First-principles data

Task: estimate the DFT-HSE06 result for LuCuOS (space group Cmme).
Answer: ΔH<sub>f</sub> -2.11 eV per atom

Task: estimate the DFT (LDA) result for MoPt<sub>2</sub>Co (space group P4/mmm).
Answer: cell volume per atom 13.6 Å^3/atom

Task: estimate the DFT (LDA) result for AuIn3P2Te2 (space group P-4m2).
Answer: compression modulus 62 GPa

Task: estimate the PET-OMAD-S (machine-learned potential) result for V<sub>4</sub>GaC<sub>2</sub>As (space group P-6m2).
Answer: Hill shear modulus 111.1 GPa, Young's modulus (Voigt–Reuss–Hill average) 276.9 GPa, C<sub>11</sub> 301.1 GPa, C<sub>12</sub> 100.2 GPa, C<sub>13</sub> 134.7 GPa and C<sub>33</sub> 293.6 GPa

Q: What does HSEsol give for CrAu5 (space group Cmmm) (-2.25% biaxial strain in the (001) plane, other dimensions held)?
A: The magnetization M is 0.00 μB/atom.

Task: estimate the DFT-r2SCAN result for InAl<sub>3</sub>As<sub>4</sub> (space group P3m1).
Answer: cell volume per atom 24.2 Å^3/atom

Experiment gives CdAl2Se4 (I-4) a band gap of 3.08 eV (13 K, optical energy gap).
Q: What does DFT-r2SCAN give for CdAl2Se4 (space group I-42m)?
A: The computed direct band gap is 2.345 eV.

Task: estimate the DFT-HSE06 result for RbAg<sub>3</sub>Te<sub>2</sub> (space group P-3m1) (+1.6% biaxial strain in the (0001) plane, other dimensions held).
Answer: computed bandgap energy 2.51 eV

Q: What does mBEEF give for Cd<sub>2</sub>BeZnS<sub>3</sub>Se (space group Pm)?
A: The reciprocal of the direction-averaged inverse hole effective mass is 0.474 m₀ and the mixing energy relative to Cd<sub>2</sub>Zn<sub>2</sub>S<sub>3</sub>Se and Cd<sub>2</sub>Be<sub>2</sub>S<sub>3</sub>Se in the Amm2 structure is 13.55 meV/atom.

Q: What does HSE06+BSE give for TeO<sub>2</sub> (space group Fdd2) (-1% uniaxial strain along [010]) (remark: doubtful: the k-points may have missed a band edge, or a crossing of bands)?
A: The E<sub>b</sub>^exc of the direct-exciton ground state is 0.698 eV.

Task: estimate the DFT-HSE06 result for CdHgSeTe (space group Pm) (+1.6% uniaxial strain along [001], other dimensions held).
Answer: computed direct band gap 0.448 eV, strain energy E<sub>s</sub> 1.815 meV/atom and stress along the uniaxial loading direction (positive for tension) 1.136 GPa

Task: estimate the DFT-PBEsol result for LaScSi (space group I4/mmm).
Answer: DOS within ~0.2 eV of E<sub>F</sub> 1.245 states/eV per atom, Hill shear modulus 24.75 GPa, Young's modulus (Voigt–Reuss–Hill average) 65.76 GPa, C<sub>11</sub> 102.6 GPa, C<sub>12</sub> 46.57 GPa and C<sub>13</sub> 37.44 GPa

Task: estimate the DFT-r2SCAN result for La<sub>2</sub>NiPtSi<sub>2</sub> (space group Pc).
Answer: avg. distance from Ni to its 3 NNs 2.342 Å and avg. distance from Pt to its 3 NNs 2.486 Å

Q: What does DFT-HSE06 give for Nb<sub>2</sub>TaIr (space group P4<sub>2</sub>/mmc)?
A: The DOS within ~0.2 eV of E<sub>F</sub> is 0.306 states/eV per atom.

Q: What does MACE-MPA-0 (machine-learned potential) give for LiRhNiIn (space group F-43m)?
A: The cell volume per atom is 14.7 Å^3/atom.

Q: What does DFT-PBEsol give for TaCo<sub>3</sub>Zn<sub>2</sub> (space group P4/mmm)?
A: The lowest Γ-point phonon frequency excluding acoustic modes (imaginary reported as negative) is 103.0 cm⁻¹.

Task: estimate the MACE-MPA-0 (machine-learned potential) result for Rb6Cl2I3Br (space group C2).
Answer: ΔH<sub>f</sub> -1.80 eV per atom

Q: What does DFT-r2SCAN give for TiRh5 (space group Cmmm) (+1% uniaxial strain along [001])?
A: The length of lattice vector a is 3.789 Å, the unit-cell parameter b is 11.46 Å, the cell length c is 3.852 Å, the volumetric mass density is 11.16 g cm⁻³, the mean nearest-neighbour distance is 2.674 Å and the minimum distance from Ti to its nearest neighbors is 2.667 Å.

Q: What does DFT-PBEsol give for MgIn<sub>2</sub>SeS<sub>3</sub> (space group P1)?
A: The lowest Γ-point phonon frequency excluding acoustic modes (imaginary reported as negative) is 74.66 cm⁻¹, the mean high-frequency relative permittivity is 5.923 and the n<sub>∞</sub> (orientational average) is 2.434.

Measurements on AgGaS2 (chalcopyrite, I-42d) find a band gap of 2.76 eV.
Task: estimate the TPSSh result for AgGaS<sub>2</sub> (space group Cc).
Answer: computed bandgap energy 1.95 eV

Q: What does optB86b-vdW give for In<sub>5</sub>ScN<sub>6</sub> (space group P31m) (remark: doubtful: it includes the strain energy of another functional's geometry)?
A: The ΔH<sub>f</sub> is -0.33 eV per atom.

Q: What does DFT-PBEsol give for La<sub>4</sub>O<sub>4</sub>BrClI<sub>2</sub> (space group I4mm) (remark: doubtful: it relaxed to a cell whose proportions differ from the given one's by over 8%)?
A: The mean high-frequency relative permittivity is 4.892, the n<sub>∞</sub> (orientational average) is 2.212 and the refractive index difference n<sub>e</sub> − n<sub>o</sub> is -0.088.

Task: estimate the DFT (LDA) result for MgZrIrAl (space group F-43m).
Answer: compression modulus 158 GPa

Task: estimate the PET-OMat-S (machine-learned potential) result for Y<sub>2</sub>SiAlC (space group P4/mmm).
Answer: Hill shear modulus 53.28 GPa, Young's modulus (Voigt–Reuss–Hill average) 134.3 GPa, C<sub>11</sub> 183.8 GPa, C<sub>12</sub> 36.31 GPa, C<sub>13</sub> 52.94 GPa and C<sub>33</sub> 189.2 GPa

Q: What does WC give for GaAl3Sb4 (space group Pmm2)?
A: The cell volume per atom is 28.9 Å^3/atom.

Task: estimate the AK13 result for GaTaO<sub>4</sub> (space group Cmmm).
Answer: conduction-band effective mass 0.74 m₀

Q: What does DFT-PBEsol give for GaBNSb (space group P3m1) (+3.6% biaxial strain in the (0001) plane)?
A: The phonon resistivity ρ<sub>ph</sub> perpendicular to c at T = 300 K is 46.99 micro-ohm cm, the ρ<sub>c</sub> (phonon-limited, 300 K) is 125.4 micro-ohm cm, the EPC constant λ is 0.405 and the electronic MFP λ<sub>e</sub> (T = 300 K) is 7.062 nm.

Task: estimate the TASK result for GaAl<sub>2</sub>BSb<sub>4</sub> (space group Pm).
Answer: computed bandgap energy 0.72 eV

Task: estimate the HSE06+D3(BJ) result for In<sub>3</sub>GaSe<sub>3</sub>S (space group Cm) (+1.5% uniaxial strain along [001], other dimensions held) (remark: without LO-TO splitting).
Answer: ω<sub>max</sub>(Γ) 295 cm⁻¹

Experimentally, K2S2O5 (P21/m) has a volume of 17.50 Å³/atom (diffraction).
Q: What does DFT-PBEsol give for K<sub>2</sub>S<sub>2</sub>O<sub>5</sub> (space group P2<sub>1</sub>/m)?
A: The cell volume per atom is 17.7 Å^3/atom.

Q: What does DFT-PBEsol give for MgZn<sub>5</sub>S<sub>3</sub>Se<sub>3</sub> (space group P3m1)?
A: The ΔH<sub>f</sub> is -0.83 eV per atom.

Q: What does HSE03 give for SnGeBi<sub>2</sub>S<sub>5</sub> (space group R3m) (remark: doubtful: the gap is so narrow that the bands may be crossed or inverted)?
A: The computed direct band gap is 0.178 eV.